Task: estimate the DFT-HSE06 result for monoclinic V₃SnO₈ (space group P2, #3) (biaxially strained by +2.25% in the (100) plane).
Answer: magnetic moment 0.25 μB/atom

Task: estimate the PBEsol+SOC result for tetragonal Fe₇Sn (space group I4/mmm, #139).
Answer: magnetic moment 2.06 μB/atom

Q: What does MS-B86bl give for tetragonal AmOBr (space group P4/nmm, #129)?
A: The magnetic moment is 2.00 μB/atom.

Task: estimate the DFT-PBEsol result for MnFe5Cd4 (space group P4/mmm) (remark: doubtful).
Answer: magnetic moment 1.17 μB/atom

Task: estimate the PBEsol+SOC result for tetragonal CdMnSi (space group P4/nmm, #129) (constrained to the MgMnSi lattice).
Answer: magnetic moment 0.62 μB/atom

Q: What does DFT-HSE06 give for GeCrF6 (space group R-3m) (on the lattice of GeWF6)?
A: The magnetic moment is 0.50 μB/atom.

Q: What does DFT-HSE06 give for tetragonal NpSn₃ (space group P4/mmm, #123) (biaxially strained by +1% in the (100) plane)?
A: The magnetic moment is 0.00 μB/atom.

Q: What does MS-PBEl give for cubic Ba₂SrRuO₆ (space group Fm3̄m, #225)?
A: The magnetic moment is 0.20 μB/atom.

Q: What does DFT-HSE06 give for CdCrF6 (space group R-3)?
A: The magnetic moment is 0.25 μB/atom.

Q: What does LDA (VWN) give for CrPt12Zn3 (space group P4/mmm) (-1% biaxial strain in the (001) plane)?
A: The magnetic moment is 0.12 μB/atom.

Q: What does PBEsol+SOC give for tetragonal GdPd₂Si₂ (space group I4/mmm, #139) (-3% uniaxial strain parallel to [001])?
A: The magnetic moment is 1.40 μB/atom.

Task: estimate the v2-sregTM result for infinite-layer SrNiO₂.
Answer: magnetic moment 0.14 μB/atom

Task: estimate the DFT (LDA) result for monoclinic CaVO₂ (space group C2/m, #12).
Answer: magnetic moment 0.00 μB/atom

Q: What does r²SCAN+rVV10 give for trigonal PbMn₂F₆ (space group P3̄1m, #162)?
A: The magnetic moment is 1.11 μB/atom.

Q: What does rVV10 give for tetragonal Sc₄WMn₅ (space group P4/mmm, #123) (ferromagnetically ordered)?
A: The magnetic moment is 0.57 μB/atom.

Task: estimate the r²SCAN+rVV10 result for eriochalcite (H₄CuO₂Cl₂).
Answer: magnetic moment 0.11 μB/atom

Task: estimate the DFT-r2SCAN result for triclinic MnPd₄ (space group P1̄, #2) (-0.5% uniaxial strain parallel to [010]).
Answer: magnetic moment 0.00 μB/atom

Task: estimate the v2-sregTM result for monoclinic FeCo₃Pt₄Ni₆ (space group Pm, #6).
Answer: magnetic moment 0.98 μB/atom

Q: What does DFT-r2SCAN give for monoclinic Sn₂MnSe₃S₃ (space group Cm, #8) (biaxially strained by +1.5% in the (001) plane)?
A: The magnetic moment is 0.33 μB/atom.

Q: What does DFT-HSE06 give for monoclinic NiVO₄ (space group C2/m, #12) (under uniaxial strain of +3% in the [010] direction, other dimensions fixed)?
A: The magnetic moment is 0.17 μB/atom.

Q: What does DFT-PBEsol give for orthorhombic HfVCr₂N₂ (space group Amm2, #38)?
A: The magnetic moment is 0.21 μB/atom.

Q: What does DFT-PBEsol give for Co4AgRu5 (space group P4/mmm) (-2% uniaxial strain along [100]) (remark: doubtful)?
A: The magnetic moment is 0.36 μB/atom.

Q: What does DFT-PBEsol give for monoclinic NbCo₄Mo (space group C2/m, #12)?
A: The magnetic moment is 0.43 μB/atom.

Q: What does BEEF-vdW give for trigonal Mn₂Pt₃Zn (space group P3̄m1, #164) (remark: not the ground state)?
A: The magnetic moment is 1.47 μB/atom.

Q: What does DFT-r2SCAN give for orthorhombic Mn₂CoPt (space group Cmmm, #65) (constrained to the Mn₂CoNi lattice) (remark: doubtful)?
A: The magnetic moment is 2.11 μB/atom.

Task: estimate the DFT-PBEsol result for tetragonal Mn₂GeSe₄ (space group I4̄2m, #121) (-1.6% uniaxial strain parallel to [001]).
Answer: magnetic moment 0.00 μB/atom

In the lab, CrTe2 (P-3m1) shows a saturation moment per atom of 0.7 μB (magnetisation).
Q: What does DFT-r2SCAN give for orthorhombic CrTe₂ (space group Pnnm, #58) (remark: not the ground state)?
A: The magnetic moment is 0.00 μB/atom.

Q: What does MS-B86bl give for tetragonal FeCoPd₆ (space group P4/mmm, #123) (biaxially strained by -0.75% in the (001) plane)?
A: The magnetic moment is 0.91 μB/atom.

Q: What does DFT-r2SCAN give for tetragonal NbMnPt₄Al₂ (space group P4/mmm, #123) (constrained to the CrMnPt₄Al₂ lattice)?
A: The magnetic moment is 0.00 μB/atom.

Q: What does DFT (LDA) give for tetragonal CoCu₃Al₄ (space group P4/mmm, #123)?
A: The magnetic moment is 0.00 μB/atom.

Task: estimate the DFT-PBEsol result for orthorhombic Ru₂Co₃Ag₃ (space group Pmm2, #25).
Answer: magnetic moment 1.00 μB/atom

Task: estimate the r²SCAN+rVV10 result for TiAg5 (space group Cmmm) (on the lattice of MnAg5).
Answer: magnetic moment 0.26 μB/atom